Calculated properties

compound & space group & system & theory & remark & volume [A^3/atom] & measured \\
\hline
InGaAs2 & P3m1 & +0.75% biaxial strain in the (11-20) plane & PET-OMat-S+D3(BJ) (machine-learned potential) & - & 26.0 & - \\
Ta3W2Cr3N4 & P4mm & - & PET-OMat-S (machine-learned potential) & - & 11.5 & - \\
ZrW2VSi4 & Pmm2 & at 4 GPa & PBE & - & 15.0 & - \\
SnSi$_2$O$_6$ & C222, #21 & uniaxially strained by -2.4% along [010] & MACE-MPA-0 (machine-learned potential) & - & 16.4 & - \\
AgSn & Pm-3m & - & PBE & - & 22.6 & - \\
ordered Hg$_{0.5}$Mg$_{0.5}$Se & P3m1, #156 & P3m1 ordering, 25% unlike pairs & SevenNet-l3i5 (machine-learned potential) & - & 29.0 & - \\
ordered Ga$_{0.5}$Al$_{0.5}$N & Cm, #8 & +2% isotropic strain within the (001) plane & PBE & - & 11.5 & - \\
wurtzite-derived zinc silicon nitride & - & - & PET-OMAD-S (machine-learned potential) & - & 10.3 & - \\
GaAlO3 & R3c & +1.5% biaxial strain in the (10-10) plane & PBEsol & - & 9.3 & - \\
anti-NiAs-type niobium mononitride & - & uniaxially strained by +3% along [0001] & PBEsol & - & 10.6 & unstrained NbN (P63/mmc): volume 10.55 Å³/atom (diffraction) \\
Ni3Cu & I4/mmm & -1.5% uniaxial strain along [110] & MEAM (force field) & - & 11.1 & - \\
Mo$_2$Cr$_2$CN$_3$ & P$\bar{6}$m2, #187 & P$\bar{6}$m2 ordering, 15% unlike pairs & PBEsol & - & 9.0 & - \\
TaNb$_5$AsP$_5$ & Cm, #8 & +2.25% isotropic strain within the (010) plane & PET-MAD-S 1.6 (machine-learned potential) & - & 16.6 & - \\
hcp elemental silver & P6$_3$/mmc, #194 & -2.4% isotropic strain within the (0001) plane & r2SCAN & - & 16.9 & unstrained Ag (P63/mmc): volume 17.81 Å³/atom (diffraction) \\
Pb$_6$SeTe$_5$ & C2/m, #12 & +2.4% isotropic strain within the (100) plane & PET-OMAD-S (machine-learned potential) & - & 33.1 & - \\
cubic potassium antimonide & - & at 4 GPa & PET-OMAD-S (machine-learned potential) & - & 30.3 & K3Sb (Fm-3m) at ambient pressure: volume 38.29 Å³/atom (diffraction) \\
VTiSiN & R3m, #160 & at 1.5 GPa & PBEsol & - & 11.6 & - \\
BaTaO$_3$ & P4/mmm, #123 & at 4 GPa & PBE & - & 13.8 & - \\
Ba2SnTiO6 & P4/mmm & +0.5% uniaxial strain along [100] & rigid-ion Morse (force field) & - & 13.5 & - \\
ordered PbS$_{0.5}$Se$_{0.5}$ & R$\bar{3}$m, #166 & relaxed from R$\bar{3}$m & SevenNet-l3i5 (machine-learned potential) & - & 28.6 & - \\
Hf$_2$N$_2$O & I4/mmm, #139 & - & PBEsol & - & 17.0 & - \\
MnFe$_2$Ni$_3$ & C2/m, #12 & -1% isotropic strain within the (100) plane & PBEsol & - & 10.7 & - \\
beta-silicon carbide & - & - & PBE & - & 10.5 & volume 10.35 Å³/atom (diffraction) \\
YHF & F$\bar{4}$3m, #216 & at 12 GPa & MACE-MPA-0 (machine-learned potential) & - & 11.9 & - \\
Ti$_6$C$_5$ & C2/m, #12 & - & PET-OMAD-S (machine-learned potential) & - & 10.9 & - \\
Si$_2$GeN$_4$ & P2$_1$/m, #11 & uniaxially strained by +1% along [010] & PBEsol & - & 11.1 & - \\
cubic perovskite strontium cobaltite & - & - & rSCAN & - & 10.9 & volume 11.23 Å³/atom (diffraction) \\
β-dimolybdenum nitride & - & uniaxially strained by -1% along [001] & LDA & - & 11.5 & unstrained Mo2N (I41/amd): volume 11.76 Å³/atom (diffraction) \\
CuAlTe2 & P3m1 & -2% biaxial strain in the (0001) plane & AM05 & - & 26.5 & - \\
TlNbSn$_2$ & P6$_3$mc, #186 & - & PBE & - & 24.3 & - \\
platinum silicide & P6$_3$/mmc, #194 & - & PET-OMat-S (machine-learned potential) & - & 16.1 & PtSi (Pnma): volume 14.95 Å³/atom (diffraction) \\
ordered MnSe$_{0.25}$Te$_{0.75}$ & P4mm, #99 & - & PBE+D3(BJ) & not the ground state & 20.3 & - \\